r²SCAN gives alpha-NbPt3 a volume of 16 Å³ per atom. When NbPt3 (P21/m) is measured, the volume is 15.35 Å³/atom (diffraction).
GGA-PBEsol gives bromine incorporated on the carbon sublattice (site 1 of 2) in ε-Fe2N-type tungsten hemicarbide (1 out of 9) a density of states within about 0.4 eV of the Fermi level of 0.547 states/eV per atom.